First-principles data

MgS₈V₄ (F-43m), T/K = 600 by r2SCAN meta-GGA => 50% quantile of the κ_L-weighted phonon frequency distribution 57 cm^-1, 90% quantile of the κ_L-weighted phonon frequency distribution 101 cm^-1
La₃NiPd₂Sn₃ (P-62m) by r2SCAN meta-GGA => F_vib(50 K) 19 meV atom⁻¹, F_vib(100 K) 13 meV atom⁻¹, F_vib(200 K) -15 meV atom⁻¹, F_vib(298 K) -54 meV atom⁻¹, F_vib(600 K) -218 meV atom⁻¹, F_vib(1000 K) -496 meV atom⁻¹
AlN₃SiSr (P2₁) by r2SCAN meta-GGA => formation energy relative to the convex hull 6 meV atom⁻¹, cohesive energy 5.54 eV atom⁻¹, ρ 4.18 g/cc [experiment: AlN3SiSr (orthorhombic, Cmc21): density = 4.145 g/cm³ (calculated from X-ray cell)]
As₄BeGe₂Zn (I-4), T/K = 600 by r2SCAN meta-GGA => lattice thermal conductivity (k_L) 13 W/m·K, phonon thermal conductivity of the isotopically pure crystal 13 W/m·K, phonon thermal conductivity for a grain size of 100 nm 5.9 W/m·K, thermal diffusivity due to phonons 6.7 mm²/s, isochoric heat capacity Cv 1.90 MJ/(m³ K), anharmonic phonon line width in % of frequency (heat-capacity-weighted average) 1.3
LaLuO₃ (R-3), T/K = 300 by r2SCAN meta-GGA => median free path of the heat carriers 64 nm, median speed of heat-carrying phonons 2.4 km s⁻¹, median τ of heat-carrying phonons 21 ps
monoclinic O₂Zr, T/K = 600 by r2SCAN meta-GGA => cubic anharmonicity of the forces at classical thermal amplitudes as a percentage of the harmonic term 17, 100 × τ_4ph⁻¹/τ_total⁻¹ for heat-carrying modes 8, Wigner coherence term as a percentage of total κ_L 14
ordered inverse spinel O₄SnZn₂ (P4₁22) by r2SCAN meta-GGA => temperature derivative of the energy gap at 300 K -0.69 meV/K, ΔE_g(ZPR) -411 meV, band-gap renormalisation ΔE_g at T = 300 K -520 meV, band gap shift ΔE_g at 300 K relative to 0 K -109 meV, mean ε_∞ 4.10 [experiment: O4SnZn2 (Fd-3m): electronic permittivity = 4.06 (film, optical reflectance)]
O₄PV (Pnma) by r2SCAN+U and HSE06 => wavenumber of the most intense infrared band 1105 cm^-1, infrared intensity I_IR of the strongest IR-active phonon 1516 km/mol, total integrated IR intensity 5734 km/mol, maximum polar LO phonon wavenumber 1274 cm^-1